DFT results

PET-OMat-S (machine-learned potential) run on NiCoSe3 (Cmc21) (remark: without LO-TO splitting) finished: ω_max(Γ) = 260 1/cm
PBEsol run on rubidium indium arsenide (RbInAs) (C2/m, no. 12) (remark: doubtful) finished: orientationally averaged electronic relative permittivity ε_r,∞ = 10.04, directionally averaged long-wavelength refractive index = 3.168
OFR2 run on B20 CoSi (P213) finished: formation energy per atom = -0.58 eV/atom; vs measured: formation enthalpy = -24 kcal/mol (FeSi type)
vdW-DF-C09 run on PtTiSe3Te (Cm, no. 8), at 1.5 gigapascals finished: D(E) averaged from about 0.2 eV below to about 0.2 eV above E_F = 0.249 states/eV per atom
r²SCAN run on Pt-Zn compound PtZn8 (I4/mmm, no. 139) finished: average volume per atom = 14.0 Å3/atom
PBEsol run on 2H-GeC, (0001) in-plane biaxial strain of -2.25%, no out-of-plane cell relaxation finished: total energy per atom referenced to zero strain = 20.29 meV/atom, average in-plane normal stress (+ tensile, − compressive) = -12.70 GPa
HSE06 run on GeSc2S2Te2 (Pmm2, no. 25) finished: calculated smallest valence-to-conduction band gap at the same k-point = 0.757 eV
MACE-MPA-0 (machine-learned potential) run on GaIn5N3As3 (Cm, no. 8) finished: frequency of the lowest Γ-point optical mode (negative values denote imaginary frequencies) = 35.82 1/cm
rVV10 run on C2H6Zn (P21/c, no. 14), at 1 gigapascals (remark: doubtful) finished: directionally averaged hole effective mass (harmonic mean) = 1.821 m₀
vdW-DF-C09 run on body-centered cubic Nb, shear strain of +1.8% between the [110] and [001] directions finished: D(E) averaged from about 0.2 eV below to about 0.2 eV above E_F = 1.539 states/eV per atom, mean carrier speed at the Fermi energy = 5.578 10⁵ m/s
r²SCAN run on GeSi4C2 (R3m) finished: formation energy per atom = 0.32 eV/atom
PBEsol run on Zn2Mg3Se2Te3 (Imm2, no. 44) finished: bulk modulus B = 46 GPa
HSE06 run on Al2Ga4PSb5 (R3, no. 146), -1.5% isotropic strain within the (10-10) plane finished: calculated E_g = 0.62 eV
MACE-MPA-0 (machine-learned potential) run on IrCo2NiAl4 (R-3m) finished: C44 = 74.99 GPa, isotropic Poisson ratio (VRH) = 0.300, polycrystalline P-wave velocity = 6.245 km s⁻¹, isotropic aggregate V_S = 3.338 km s⁻¹, elastic-constant Debye temperature T_D = 480.6 K
optB86b-vdW run on Ru7IrNi2 (P3m1) (remark: doubtful: it includes the strain energy of another functional's geometry) finished: formation energy per atom = 0.05 eV/atom
r²SCAN run on Sr-Cd-Hg compound SrCd2Hg6 (Immm, no. 71) (remark: without LO-TO splitting) finished: ω_max(Γ) = 112 1/cm
PBEsol run on sodium beryllium lead phosphide (Na2BePbP2) (P3m1, no. 156), -1% isotropic strain within the (0001) plane finished: total energy per atom referenced to zero strain = 1.968 meV/atom, average in-plane normal stress (+ tensile, − compressive) = -1.372 GPa
PBEsol run on potassium manganese oxide (K3MnO4) (I-42m, no. 121) finished: maximum local spin moment = 1.592 Bohr magnetons
rVV10 run on C2N4O4S3 (C2/c, no. 15), -2% isotropic strain within the (001) plane finished: average electron effective mass = 2.60 m₀
HSE06 run on BiFe2Sr2PN (Cm, no. 8) finished: net spin moment = 0.03 μB/atom
SevenNet-0 (machine-learned potential) run on B7NP6 (I-4m2, no. 119), +3% isotropic strain within the (001) plane finished: total energy per atom referenced to zero strain = 12.14 meV/atom, average in-plane normal stress (+ tensile, − compressive) = 6.053 GPa
HSE06 run on Hf-Ni-Au compound Hf2Ni2Au (P4/mbm, no. 127) finished: calculated E_g = 0.00 eV
PBEsol run on ZrN (P-62m) finished: average volume per atom = 12.9 Å3/atom; vs measured: ZrN (Fm-3m): volume = 11.99 Å³/atom (diffraction)
r²SCAN run on Fe-Ir-Al compound FeIr6Al (P4/mmm, no. 123), ↑↑↓ spin order (remark: doubtful) finished: total energy with respect to the ferromagnetically initialised state = 18.43 meV per Fe atom
r2SCAN+SOC run on Sc4Sb2BiP (P-3m1) finished: D(E) averaged from about 0.2 eV below to about 0.2 eV above E_F = 0.220 states/eV per atom
r²SCAN run on potassium lithium indium arsenide (KLiInAs) (R3m, no. 160) finished: directionally averaged hole effective mass (harmonic mean) = 0.529 m₀
PBEsol run on Ru-Rh-Ni compound Ru7Rh2Ni (P3m1, no. 156), -4.5% isotropic strain within the (0001) plane finished: calculated E_g = 0.00 eV
PBEsol+D3(BJ) run on barium strontium oxide (BaSrO4) (C2/m, no. 12) finished: elastic-constant Debye temperature T_D = 329.7 K
PBEsol run on Cu (Fm-3m) finished: C44 = 91.82 GPa, isotropic Poisson ratio (VRH) = 0.341, polycrystalline P-wave velocity = 5.114 km s⁻¹, isotropic aggregate V_S = 2.512 km s⁻¹, elastic-constant Debye temperature T_D = 373.7 K; vs measured: C44 = 75.4 GPa (fcc), Poisson's ratio = 0.34 (polycrystal, 295 K), longitudinal speed of sound = 5010 m/s (298 K, rolled), transverse speed of sound = 2245 m/s (polycrystal, unstressed, polarized perpendicular to later stress axis, EMAR), Debye temperature = 320 K (fcc, 298 K, calorimetric)
r²SCAN run on Ba2ZnO3 (Immm), -1% uniaxial strain along [100] finished: total energy per atom referenced to zero strain = 0.639 meV/atom, σ (uniaxial, tension positive) = -0.971 GPa
MACE-MPA-0 (machine-learned potential) run on Ca3SiO (Imma, no. 74), -3% isotropic strain within the (010) plane finished: total energy per atom referenced to zero strain = 15.47 meV/atom, average in-plane normal stress (+ tensile, − compressive) = -4.048 GPa
AM05 run on PtNi2In (I-4m2) finished: D(E) averaged from about 0.2 eV below to about 0.2 eV above E_F = 1.324 states/eV per atom, mean carrier speed at the Fermi energy = 2.223 10⁵ m/s